Rb2Zn2O3 [P21/c], Li on Zn's site by r²SCAN, against HSE06's band edges => trap depth of the deepest defect level, relative to the nearest band edge 1.19 eV, acceptor charge transition level referenced to the VBM 1.19 eV
Mo2GaB2 [Pmmn], start: r²SCAN by G₀W₀@r²SCAN => Fermi-level renormalisation factor Z from single-shot GW on r²SCAN 0.72, G0W0/r2SCAN relative band narrowing at E_F 1 %, width of the occupied bands in r²SCAN-based single-shot GW 13.69 eV
Mg8MoSn7Sb16 [P-4] by r²SCAN+rVV10 => V/N 34.0 Å^3/atom
KLiAgSbS4 [I-4] by an optimally tuned hybrid (PBE-based) => tuned short-range exact-exchange admixture 29.8 %, second central moment of the Wannier function used in the tuning procedure 1.98 Å²
RbAuO2 [Cmcm] by r2SCAN => V/N 21.6 Å^3/atom; vs measured: volume 20.89 Å³/atom (diffraction)
Sc3Ag2Zn2(110) surface [I4mm] by r2SCAN => surface formation energy 1.28 J m⁻²
Y7Ga16Sb [Amm2], (111) surface, another cut by r2SCAN => surface formation energy 0.95 J m⁻²
AgScSnSe4 [Imma], neutral Ag vacancy by r2SCAN => ΔM_tot per vacancy 0.00 Bohr magnetons